Computed values

1. HfPt₄In (P2₁/m, no. 11), neutral argon in an interstitial position (Arᵢ), 24 atoms per supercell, pure elements as reference: r2SCAN meta-GGA E_f 5.9 eV
2. K₃ScH₂F₄ (C2/m, no. 12): evGW0@PBEsol computed band gap Eg 7.9 eV
3. ordered Mg₀.₇₅Cd₀.₂₅O (Pmn2₁, no. 31), gallium on the magnesium site (Ga_Mg) (site 1 of 2), site fraction 1/12: AM05 (remark: doubtful: it includes the strain energy of another functional's geometry) ΔE_sub 2.0 eV
4. Pt₂Ge (I4/mmm, no. 139), antimony on the germanium site (Sb_Ge), site fraction 1/8: SCAN+rVV10 average DOS within approximately ±0.4 eV of the Fermi level 0.265 states/eV per atom
5. Fe5PtPd3Ni (P4mm): PET-OMat-S (machine-learned potential) (remark: without LO-TO splitting) maximum zone-center phonon frequency (no LO-TO splitting) 249 cm^-1
6. Fe6Co (I4/mmm), (110) surface, 4.0 Å film: MACE-MPA-0 (machine-learned potential) surface energy per unit area 2.3 J m⁻²
7. Zn₅In₂Te₄Se₄ (C2, no. 5): PET-OMAD-S+D3(BJ) (machine-learned potential) V/N 26 Å^3/atom
8. Pt₅Sn(010) (Cmmm, no. 65), t_film = 11.9 Å: HSE06 hybrid DFT average DOS within approximately ±0.2 eV of the Fermi level 0.607 states/eV per atom
9. TiTa₂Ru₄Al, (110)-oriented film, thickness t ≈ 9 Å: DFT (PBEsol) average DOS within approximately ±0.2 eV of the Fermi level 0.580 states/eV per atom
10. zinc blende Si₀.₅Ge₀.₅, copper on the silicon site (Cu_Si), site fraction 1/27: DFT (PBEsol) (remark: doubtful) ΔE_sub 1.3 eV
11. Ti₈Si₂C₃N (Cm, no. 8): HSE06 hybrid DFT computed band gap Eg 0.0 eV
12. MoFe₄(110) (I4/m, no. 87), t_film = 13.5 Å: DFT (PBEsol) WF 4.2 eV
13. Ni₇Cu₅ (Pmm2, no. 25): MACE-MPA-0 (machine-learned potential) B0 168 GPa
14. CaInGe (P63/mmc), Ti substituting for Ca (next to 6 Ge), 1 in 12: DFT (PBEsol) average DOS within approximately ±0.4 eV of the Fermi level 0.351 states/eV per atom
15. Zr4NO (I41md), (110) surface, 5.4 Å film: DFT (PBEsol) WF 3.5 eV
16. MgBi2O6 (P42/mnm), Ir substituting for Bi, 1 in 8: HSE06 hybrid DFT computed largest energy gap near the Fermi level 0.856 eV, computed HOMO-LUMO gap 0.856 eV, total magnetization of the cell 2 μB, largest local magnetic moment (spin contribution) 1.006 μB; vs experiment: undoped MgBi2O6 (trirutile, P42/mnm): band gap 1.66 eV (powder, UV-Vis diffuse reflectance)